DFT results

* trigonal magnesium mercury telluride (MgHg5Te6) in P3m1: DFT-r2SCAN atomic volume 35.3 Å^3/atom
* TiCo5Al4 in P4/mmm, +3% uniaxial strain along [110]: DFT-PBEsol atomic volume 11.8 Å^3/atom
* cubic BaSrPbRuO6 in F-43m: DFT-HSE06 (remark: not the ground state) atomic volume 14.5 Å^3/atom
* tetragonal potassium lanthanum tin oxide (KLaSn2O6) in P4/mmm: SCAN atomic volume 13.3 Å^3/atom
* rhombohedral Sn5S2SeTe2 in R-3m: SevenNet-0 (machine-learned potential) atomic volume 28.4 Å^3/atom
* ZrPoTe in P63mc: r2SCAN+D3(BJ) atomic volume 32.4 Å^3/atom
* monoclinic V3Nb7 intermetallic in C2/m: SevenNet-l3i5 (machine-learned potential) atomic volume 16.9 Å^3/atom
* tetragonal niobium oxide (NbO2) in I41/amd: DFT-r2SCAN atomic volume 11.8 Å^3/atom; vs measured: NbO2 (I41/a): volume 11.72 Å³/atom (diffraction)
* tetragonal Au3Mg intermetallic in I4/mmm, uniaxially strained by -1% along [001]: EAM (force field) atomic volume 17.6 Å^3/atom; vs measured: unstrained Au3Mg (Cmcm): volume 16.92 Å³/atom (diffraction)
* VTiTaGe3 in Imm2, at 5 GPa: DFT-r2SCAN atomic volume 16.4 Å^3/atom
* tetragonal LiO2I in P42/ncm: BEEF-vdW atomic volume 15.5 Å^3/atom
* orthorhombic HfPd5 intermetallic in Cmmm: DFT-r2SCAN atomic volume 15.6 Å^3/atom
* Pb3MnBi2O9 in P-3m1: DFT-HSE06 atomic volume 14.2 Å^3/atom
* orthorhombic nickel silver copper germanide (NiAgCu12Ge2) in Imm2, (001) biaxial strain, ε = -3.6%: DFT-PBEsol atomic volume 11.7 Å^3/atom
* trigonal tin lead silicide (Sn3Pb2Si3) in P3m1, external pressure of 3 GPa: PET-OMAD-S (machine-learned potential) atomic volume 28.4 Å^3/atom
* tetragonal lanthanum gallium oxide (LaGaO) in P4/nmm: MACE-MPA-0 (machine-learned potential) atomic volume 21.6 Å^3/atom
* monoclinic MoW6 intermetallic in C2/m: DFT (LDA) atomic volume 15.4 Å^3/atom
* tetragonal Ag6CdGa intermetallic in P4/mmm: DFT-PBEsol atomic volume 16.9 Å^3/atom
* rhombohedral Ta2VFe3 intermetallic in R-3m, FM configuration: DFT-PBEsol atomic volume 12.9 Å^3/atom
* orthorhombic Ge2SnSiO8 in Pmmm, uniaxially strained by -2% along [001]: DFT-r2SCAN atomic volume 9.5 Å^3/atom
* monoclinic C5Cl3BrOS in P21/c: r2SCAN+D3(BJ) atomic volume 19.8 Å^3/atom
* tetragonal neptunium rhodium germanide (NpRh2Ge2) in I4/mmm: DFT-r2SCAN atomic volume 17.9 Å^3/atom
* orthorhombic yttrium cobalt arsenide (Y3Co4As4) in Immm: r2SCAN+rVV10 atomic volume 16.5 Å^3/atom
* orthorhombic CSe2 in Pbcn: r2SCAN+D3(BJ) atomic volume 29.7 Å^3/atom